| formula | space group | system | theory | remark | result | experiment |
|---|---|---|---|---|---|---|
| fergusonite yttrium niobate | C2/c | under uniaxial strain of +0.75% in the [001] direction | DFT (PBEsol) | - | V/N 12.1 Å³/atom | unstrained YNbO4 (C2/c): volume 12.22 Å³/atom (diffraction) |
| rhombohedral ordered Ge$_{0.2}$Si$_{0.8}$C | R3m | - | PET-MAD-S 1.6 (machine-learned potential) | - | heat of formation -0.20 eV/atom | - |
| Ta3NbO10 | Pm | at 20 GPa | DFT (PBEsol) | - | a 3.794 Å; b 3.732 Å; cell length c 12.59 Å; mass per unit volume 7.410 g/cc; average distance from each atom to its closest neighbor 1.859 Å; shortest bond length from O to its first coordination sphere 1.787 Å | - |
| monoclinic ordered GaTe$_{0.25}$Se$_{0.5}$S$_{0.25}$ | Cm | biaxially strained by +1.2% in the (001) plane | HSE06@PBE | - | calculated band-gap energy 1.00 eV | - |
| rhombohedral ordered Sn$_{0.2}$Ge$_{0.1}$Si$_{0.7}$ | R3m | biaxially strained by -1.5% in the (0001) plane | DFT (PBEsol) | - | D(E) averaged from about 0.2 eV below to about 0.2 eV above E$_{F}$ 0.112 states/eV per atom; strain energy per atom 5.548 meV/atom; mean in-plane stress σ$_{∥}$ (positive = tensile) -2.520 GPa | - |
| rhombohedral Al1 As2 In6 N5 | R3m | - | PET-OMat-S (machine-learned potential) | - | lowest zone-centre optic mode frequency (negative when imaginary) 22.94 cm-1 | - |
| BaRu2P2 | I4/mmm | - | DFT (PBE) | - | out-of-plane (c-axis) ρλ product 32.29 10⁻¹⁶ Ω m² | - |
| monoclinic platinum diphosphide (PtP$_{2}$) | C2/c | - | WC | - | calculated band-gap energy 0.00 eV | - |
| trigonal copper gallium selenide (CuGaSe$_{2}$) | P3m1 | - | DFT (PBE) | - | V/N 23.0 Å³/atom | CuGaSe2 (I-42d): volume 21.76 Å³/atom (293 K, diffraction) |
| hexagonal Bi2 Hg1 | P6/mmm | - | DFT-LDA | without LO-TO splitting | top zone-centre optical mode 88 cm-1 | - |
| cubic Cu1 Ru1 | Pm$\bar{3}$m | - | PET-OMAD-S (machine-learned potential) | - | V/N 12.4 Å³/atom | - |
| SnGeO4 | Cmmm | +3% uniaxial strain along [100] | HSE06@PBE | - | calculated direct band gap 2.546 eV | - |